monoclinic Sr4GeSI2 [P2/m, monoclinic] / TM / volume: 34.6 Å³/atom
orthorhombic Sc4Sb3S [Cmmm, orthorhombic], lattice fixed to that of Sc4As3S / AM05+SOC / density of states within about 0.2 eV of the Fermi level: 0.326 states/eV per atom
SiC [Imm2], -1.5% biaxial strain in the (001) plane / WC / calculated smallest direct gap: 1.574 eV [lab value: unstrained SiC (cubic, F-43m): smallest direct gap 6.0 eV (300 K)]
orthorhombic MgCd2Se3 (magnesium cadmium selenide) [Cmc2_1, orthorhombic] / r2SCAN / volume: 28.0 Å³/atom
La4S4TeSe [C2/m] / PBEsol / mean electronic relative permittivity: 6.113 / long-wavelength refractive index (mean over directions): 2.473
NaAlI4 [I-4] / PBEsol / shear modulus (Hill average): 0.81 GPa / Young's modulus (Hill average): 2.29 GPa / elastic constant C11: 5.43 GPa / elastic constant C12: 3.48 GPa / elastic constant C13: 4.80 GPa
hexagonal ZrTaAlC (zirconium tantalum aluminum carbide) [P6_3mc, hexagonal] / SCAN+rVV10 / volume: 15.4 Å³/atom
hexagonal-diamond Ge [P6_3/mmc, hexagonal], uniaxially strained by +2% along [1-100], zero transverse strain / rSCAN / calculated band gap: 0.00 eV
orthorhombic Ca-Cu compound CaCu2 [Imma, orthorhombic] / r2SCAN / formation energy: -0.09 eV/atom
orthorhombic In3As2N [Cmc2_1, orthorhombic] / r2SCAN / volume: 23.3 Å³/atom
rhombohedral Sr-Pd compound SrPd [R-3m, rhombohedral] / r2SCAN+SOC / density of states within about 0.2 eV of the Fermi level: 0.699 states/eV per atom
monoclinic Fr3Cs3H2Br4 [C2/m, monoclinic] / r2SCAN / calculated band gap: 3.18 eV
monoclinic AgSe2O5 [C2/c, monoclinic] / vdW-DF2 / formation energy: -0.73 eV/atom
Ga2Al2As2PSb [P2] / PBEsol (remark: without LO-TO splitting) / highest zone-center phonon: 389 cm-1
orthorhombic InGaO3 (indium gallium oxide) [Cmc2_1, orthorhombic] / rVV10 / volume: 12.9 Å³/atom [lab value: InGaO3 (P63/mmc): volume 11.42 Å³/atom (diffraction)]
orthorhombic Sr2CdSi (strontium cadmium silicide) [Amm2, orthorhombic] / PBEsol / density of states within about 0.2 eV of the Fermi level: 0.703 states/eV per atom / mean Fermi velocity: 2.291 10⁵ m/s / shear modulus (Hill average): 20.20 GPa / Young's modulus (Hill average): 50.68 GPa / Drude plasma energy (mean over directions): 1.940 eV / resistivity times mean free path, ρλ (mean over directions): 35.99 10⁻¹⁶ Ω m²
tetragonal CaSnN2 (calcium tin nitride) [I-42d, tetragonal] / HSE06 / lattice constant a: 5.606 Å / lattice constant c: 8.074 Å / density: 4.890 g/cm³ / mean distance to the nearest neighbour: 2.149 Å
tetragonal Rb2HI [P4/mmm, tetragonal] / PBEsol / bulk modulus: 11 GPa
tetragonal Mn-Co-Pd compound MnCo2Pd [P4mm, tetragonal], P = 6 GPa / AM05 / density of states within about 0.2 eV of the Fermi level: 0.878 states/eV per atom / mean Fermi velocity: 2.748 10⁵ m/s / spin polarisation near the Fermi level: -22.09 % / largest spin moment on one atom: 3.320 μB
tetragonal CsLiMnTe2 (cesium lithium manganese telluride) [I-4m2, tetragonal], (001) in-plane biaxial strain of -1.6% / HSE06 (remark: not the ground state) / volume: 32.8 Å³/atom
Ta2NbIr [P42/mmc] / r2SCAN+SOC / density of states within about 0.2 eV of the Fermi level: 0.429 states/eV per atom
hexagonal CsNdS2 (cesium neodymium sulfide) [P6_3/mmc, hexagonal], P = 2 GPa / PBEsol / magnetic moment: 0.75 μB/atom
orthorhombic TiPdSi2 (titanium palladium silicide) [Pmn2_1, orthorhombic] / r2SCAN / lattice constant a: 3.876 Å / lattice constant b: 5.858 Å / lattice constant c: 5.052 Å / density: 6.093 g/cm³ / mean distance to the nearest neighbour: 2.527 Å
Pt2Zn2Si [P-3m1], on the lattice of Pt2Zn2Ge / PBEsol / resistivity at 300 K: 13.9 μΩ cm
tetragonal CuAuCdSiTe4 [I-4, tetragonal] / r2SCAN / lowest optical phonon at the zone centre (negative if imaginary): 26.05 cm⁻¹
orthorhombic KSe (potassium selenide) [Immm, orthorhombic] / r2SCANh / calculated smallest direct gap: 2.229 eV
Hf2ZrTa3Cr6 [Cmmm] / r2SCAN+rVV10 / formation energy: 0.15 eV/atom
triclinic KCdGaTe3 (potassium cadmium gallium telluride) [P1, triclinic] / HSE06 / calculated band gap: 1.07 eV
L12 Au3Cu / SOGGA / volume: 15.4 Å³/atom [lab value: volume 15.58 Å³/atom (diffraction)]
tetragonal Cd2SSe [I4_1/amd, tetragonal] / PBEsol+SOC / density of states within about 0.2 eV of the Fermi level: 0.246 states/eV per atom
cubic Mg-Pt-Zn compound MgPt6Zn [Fm-3m, cubic] / r2SCAN (remark: doubtful) / density of states within about 0.2 eV of the Fermi level: 0.881 states/eV per atom
orthorhombic Ta-Nb-W-Ag compound Ta3NbW2Ag2 [Pmm2, orthorhombic], lattice fixed to that of Ta3NbW2Ru2 / HSE06 / density of states within about 0.2 eV of the Fermi level: 0.684 states/eV per atom